{"formula": "wurtzite AlN", "sg": "P63mc", "xc": "PBE0", "theoretical lowest direct bandgap [eV]": 6.284, "experiment": "band gap = 6.02 eV (wurtzite, 298 K)"}
{"formula": "MoTaC2", "sg": "P-3m1", "xc": "DFT-PBEsol", "mean atomic volume [Å^3/atom]": 10.9}
{"formula": "wurtzite boron phosphide", "sg": "#186", "case": "6 GPa", "xc": "GFN1-xTB (tight binding)", "remark": "without LO-TO splitting", "top zone-centre optical mode [cm-1]": 819, "experiment": "BP (zinc blende, F-43m) at ambient pressure: highest zone-centre phonon = 794 cm⁻¹ (300 K, Raman scattering)"}
{"formula": "Ag2CuRu", "sg": "#156", "xc": "revPBE", "near-Fermi-level density of states (DOS, window half-width ≈ 0.2 eV) [states/eV per atom]": 0.797, "avg. Fermi velocity vF [10⁵ m/s]": 4.080}
{"formula": "rock-salt SrTe", "sg": "Fm-3m", "case": "+1.6% biaxial strain in the (001) plane", "xc": "WC", "directional harmonic mean hole mass ⟨1/mh*⟩⁻¹ [m0]": 0.335, "ΔE vs. the undeformed cell [meV atom⁻¹]": 4.678, "average in-plane stress (tensile positive) [GPa]": 1.379}
{"formula": "rock salt sodium hydride", "xc": "MS2", "mean atomic volume [Å^3/atom]": 13.5, "experiment": "volume = 14.53 Å³/atom (diffraction)"}
{"formula": "antifluorite sodium selenide", "xc": "DFT-r2SCAN", "theoretical bandgap [eV]": 2.69}
{"formula": "Rh", "sg": "Fm-3m", "xc": "DFT-PBEsol", "bulk elastic modulus [GPa]": 297, "experiment": "bulk modulus = 274.68 GPa"}
{"formula": "AlBN2", "sg": "#160", "xc": "DFT-PBE", "remark": "doubtful", "directional harmonic mean hole mass ⟨1/mh*⟩⁻¹ [m0]": 0.678}
{"formula": "anatase titanium dioxide", "xc": "DFT-PBEsol", "bulk elastic modulus [GPa]": 191, "experiment": "bulk modulus = 183 GPa (anatase)"}
{"formula": "wurtzite ZnO", "sg": "P63mc", "case": "-2.25% biaxial strain in the (0001) plane", "xc": "DFT (LDA)", "mean atomic volume [Å^3/atom]": 11.0, "experiment": "unstrained ZnO (P63mc): volume = 11.90 Å³/atom (293 K, diffraction)"}
{"formula": "Ta3VC2", "sg": "P3m1", "xc": "PET-OMat-S (machine-learned potential)", "remark": "without LO-TO splitting", "top zone-centre optical mode [cm-1]": 644}